{"compound": "Ti3S2Te4", "space_group": "P3m1", "method": "MS-PBEl", "density of states within about 0.2 eV of the Fermi energy [states/eV per atom]": 0.399}
{"compound": "2H-WS2", "space_group": "P63/mmc", "system": "+3.6% [11-20]/[1-100] shear strain", "method": "MVS", "hole effective mass (harmonic mean over directions) [m_e]": 0.675, "measured": "WS2 (single layer, P63/mmc): hole mass 0.39 m_e (monolayer, film, 300 K, parabolic fit of ARPES bands)"}
{"compound": "Si2Te", "space_group": "Cmcm", "method": "mBEEF", "computed energy gap [eV]": 0.0}
{"compound": "Mg3Zn3S4Te2", "space_group": "P3m1", "method": "AM05", "effective mass of electrons [m_e]": 0.17}
{"compound": "BaNiCl6", "space_group": "R-3m", "system": "at a pressure of 4 GPa", "method": "WC", "computed energy gap [eV]": 0.0}
{"compound": "BaCuSO6", "space_group": "P312", "method": "DFT-r2SCAN", "mean atomic volume [Å3/atom]": 13}
{"compound": "MgHgZn3Se5", "space_group": "Imm2", "method": "DFT-r2SCAN", "hole effective mass (harmonic mean over directions) [m_e]": 0.347}
{"compound": "NaBe2Zn2P3", "space_group": "R-3m", "system": "R-3m-type order, 100% pairs of dissimilar atoms", "method": "PET-OMat-S+D3(BJ) (machine-learned potential)", "v_t (polycrystal) [km/s]": 3.086, "elastic-constant Debye temperature T_D [K]": 406.7}
{"compound": "C18H16N2O4", "space_group": "P-1", "system": "under biaxial strain of -1% in the (100) plane", "method": "HSE06+D3", "unit cell dimension a [Å]": 5.784, "lattice constant b [Å]": 7.896, "lattice constant c [Å]": 8.678, "calculated density [g/cm³]": 1.426, "mean nearest-neighbour distance [Å]": 1.121, "shortest C–neighbor distance in the first coordination shell [Å]": 1.081, "measured": "C18H16N2O4 (P-1): a = 5.741, b = 8.219, c = 8.838 Å (single crystal, 293 K, single-crystal X-ray diffraction, on the paper's own axes)"}
{"compound": "PdF2-type NiF2", "space_group": "Pa-3", "system": "collinear uudd ordering", "method": "OFR2", "magnetic moment per atom [μB/atom]": 0.0}
{"compound": "Al2W5", "space_group": "R-3m", "method": "HISS", "computed energy gap [eV]": 0.0}
{"compound": "W2Ru7Co", "space_group": "P3m1", "method": "PET-OMat-S (machine-learned potential)", "frequency of the lowest Γ-point optical mode (negative values denote imaginary frequencies) [cm-1]": 42.61}